Computed values

According to LDA, In3GaN4 [Pm] has a mean atomic volume of 14.2 Å^3/atom.

According to BLYP, Al5InN6 [P4/mmm] (remark: doubtful: it includes the strain energy of another functional's geometry) has a heat of formation of -0.98 eV per atom.

At the PET-MAD-S 1.6 (machine-learned potential) level, VAl5 [R-3c] (under biaxial strain of +1% in the (0001) plane) shows a mean atomic volume of 15.2 Å^3/atom.

At the PBE+D3(BJ) level, ZrTiSe4 [P2/m] (under biaxial strain of +1.5% in the (100) plane) (remark: doubtful) shows a DOS within ~0.2 eV of E_F of 0.196 states/eV per atom.

At the SevenNet-0+D3(BJ) (machine-learned potential) level, Zr3GeO8 [P-4m2] shows a heat of formation of -2.86 eV per atom.

At the r2SCAN level, AlScO3 [Pm-3m] shows a hole conductivity effective mass (directional harmonic mean) of 0.660 m0.

At the PBE level, Pb2ZrSnO6 [P4/mmm] shows an a of 5.859 angstrom, a unit-cell parameter c of 4.180 angstrom, a theoretical density of 8.335 g/cm3 and a mean nearest-neighbor separation of 2.242 angstrom.

According to PBE, tetragonal WSi2 has a mean atomic volume of 13.7 Å^3/atom. When it is measured, the volume is 13.48 Å³/atom (diffraction).

According to optB88-vdW, SnGeSeTe [Pmn21] (+2% uniaxial strain along [001]) has a mean atomic volume of 30.4 Å^3/atom.

At the vdW-DF-cx level, C11b NbSi2 [I4/mmm] (remark: doubtful: it includes the strain energy of another functional's geometry) shows a heat of formation of -0.50 eV per atom. As measured, NbSi2 (hexagonal, P6222) has a formation enthalpy of -138.1 kJ/mol, or -0.4771 eV/atom (298 K).

According to SevenNet-0 (machine-learned potential), Li2VCoS4 [C2/m] has a heat of formation of -0.89 eV per atom.

At the PET-OMAD-S (machine-learned potential) level, hexagonal MoP shows a mean atomic volume of 14.1 Å^3/atom. In experiments on it, the volume is 14.35 Å³/atom (diffraction).